Computed values

We ran bond-order (force field) on wurtzite cadmium(II) telluride (space group No. 186) (initially wurtzite) and found that its volume is 34.1 Å³ per atom. Measurements on CdTe (F-43m) find a volume of 34.01 Å³/atom (diffraction).
We ran PBE+D3(BJ) on ZnMgTe2 (space group No. 156) ((0001) in-plane biaxial strain of +1%) and found that its volume is 30.8 Å³ per atom.
When Ti2WMoSi4 (space group Pmm2) (+3% biaxial strain in the (001) plane, other dimensions held) is calculated with MACE-MPA-0 (machine-learned potential) (remark: doubtful: it relaxed to a cell whose proportions differ from the given one's by over 8%), the E_strained − E_unstrained is 30.64 meV atom⁻¹ and the mean biaxial stress (tension positive) is 10.01 GPa.
We ran PBEsol on a 2D slab of HfSeTe (biaxially strained in plane by +3%) (remark: doubtful) and found that its CBM depth below vacuum is 4.75 eV.
We ran PBE on Ni3PdSi2 (space group No. 164) (at p = 1.5 GPa) and found that its lattice parameter a is 3.944 Å, its cell parameter along the c axis is 5.275 Å, its density is 7.915 g/cc, its nearest-neighbor distance averaged over all atoms is 2.386 Å, its shortest Si–neighbor distance in the first coordination shell is 2.277 Å and its maximum first-shell Si–neighbour separation r_max is 2.854 Å.
We ran PBE+D3(BJ) on ReSSe (space group No. 164) and found that its formation energy is -0.27 eV per atom.
We ran PBE on Ge3Si5 (space group No. 35) (remark: without LO-TO splitting) and found that its highest-frequency Γ mode without LO–TO splitting is 473 cm-1.
When nickel(IV) oxide (space group No. 227) is calculated with PBE+D3(BJ), the density is 4.854 g/cc, the nearest-neighbor distance averaged over all atoms is 1.878 Å, the lattice parameter a is 7.918 Å and the minimum pair distance r_min around Ni sites is 1.878 Å.
We ran PBEsol on Ga3AlN4 (space group P3m1) and found that its θ_D from elastic constants is 664.9 K.
We ran PET-OMat-S (machine-learned potential) on a 2D slab of VSSe (biaxially strained in plane by -0.5%) and found that its lowest Γ-point phonon frequency excluding acoustic modes (imaginary reported as negative) is 155.3 cm-1.
We ran HSE06@PBE on a sheet of Ba2SnGeTe4 and found that its calculated band gap is 0.66 eV.
When NiTiLa2O6 (space group No. 123) is calculated with PBEsol, the average DOS within approximately ±0.2 eV of the Fermi level is 0.182 states/eV per atom, the spin polarization around the Fermi energy is 5.61 % and the largest single-site spin moment (m_max) is 0.482 Bohr magnetons. In the lab, NiTiLa2O6 (P21/c) shows an ordered moment of 2.05 μB (for Ni, 1.5 K, neutron powder diffraction).